Calculated properties

compound & space group & system & method & calculated band gap [eV] & measured \\
\hline
zinc blende aluminium arsenide & - & (1 1 0) surface plane, 8.1 Å film & r²SCAN & 1.5 & bulk AlAs (F-43m): band gap 2.16 eV (approximate) \\
AgP2BiSe6 & R-3 & sheet, 3 layers & HSE06@PBE & 2.1 & AgP2BiSe6 (R-3): band gap 1.6 eV (an indirect gap, at 20 K, by optical transmission, on a thin flake) \\
ThGeO₄ (thorium orthogermanate) & I4₁/amd & - & HSEsol & 5.8 & - \\
Ga₃InAl₂Sb₆ & P31m & (101̄0) surface plane, 19.7 Å film & HSE06 & 1.2 & - \\
Ge₂Si₃ & C2/m & (0 0 1) surface plane, 10.6 Å film, hydrogen-capped & PBE0@PBE & 2.4 & - \\
Zr₂SiGe & Pmn2₁ & (0 1 0) surface plane, 21.0 Å film & r²SCAN & 0.0 & - \\
CSi₂N₄ & P2₁/m & (0 1 0) surface plane, 4.1 Å film & PBEsol & 0.7 & - \\
Ge₄SSeTe₂ & P2₁/m & sheet, 1 layer & HSE06 & 1.2 & - \\